1. spinel zinc aluminum selenide: SevenNet-0 (machine-learned potential) volume 21.9 Å³ per atom [expt.: ZnAl2Se4 (I-4): volume = 23.58 Å³/atom (diffraction)]
2. Sc2AgSn [F-43m]: GGA-PBE (remark: doubtful: the cell is unstable against strain in DFT) c11 22.26 GPa, c12 84.35 GPa, c44 -56.66 GPa
3. ordered Hf0.5Ti0.5Si2 [No. 38]: PW91 density of states N(E) averaged over approximately EF ± 0.2 eV 0.239 states/eV per atom
4. ordered Ga0.5Al0.5N [No. 160]: DFT-LDA polycrystalline shear modulus in the Voigt-Reuss-Hill approximation 91.19 GPa, Hill Young's modulus EH 229.8 GPa, c11 328.0 GPa, c12 95.63 GPa, c13 37.14 GPa
5. AlScBi2O6 [No. 123]: GGA-PBEsol (remark: doubtful) directionally averaged hole effective mass (harmonic mean) 1.324 m0
6. Li3FeN2 (lithium iron nitride) [No. 72], -2.4% [010] uniaxial strain: PET-OMat-S (machine-learned potential) volume 8.9 Å³ per atom
7. ScMoGa2 [Pmm2]: GGA-PBE volume 17.4 Å³ per atom
8. CrSi2 (chromium disilicide) [No. 225]: r2SCAN+rVV10 volume 15.2 Å³ per atom [expt.: CrSi2 (P6422): volume = 12.02 Å³/atom (diffraction)]
9. Ga8P7Sb [Cm], +1.5% uniaxial strain along [010]: GGA-PBE longest center-to-vertex distance in the P coordination polyhedron 2.447 Å, ⟨ε⊥⟩ -0.302 %
10. Y2Ni8GaAl [Cmmm], +1% biaxial strain in the (010) plane: GGA-PBE density of states N(E) averaged over approximately EF ± 0.4 eV 0.670 states/eV per atom
11. TiSiO4 (titanium orthosilicate) [No. 82]: MACE-MPA-0+D3(BJ) (machine-learned potential) (remark: without LO-TO splitting) highest Γ-point phonon frequency 945 1/cm
12. V2Ti3MoN6 [No. 25]: WC density of states N(E) averaged over approximately EF ± 0.4 eV 0.600 states/eV per atom
13. Al2SrSi2 [No. 164]: LAK density of states N(E) averaged over approximately EF ± 0.2 eV 0.040 states/eV per atom
14. SrZrO3 (strontium zirconium oxide) [No. 63], -2.25% (001) biaxial strain, out-of-plane dimension fixed: rigid-ion Morse (force field) strain energy Es 17.84 meV per atom, mean biaxial stress (tension positive) -9.563 GPa
15. NaSb [No. 14], -0.8% (100) biaxial strain: r²SCAN effective mass of electrons 0.29 m0
16. Ga2AsBr [No. 160], -0.5% (0001) biaxial strain: rev-vdW-DF2 (remark: without LO-TO splitting) highest Γ-point phonon frequency 270 1/cm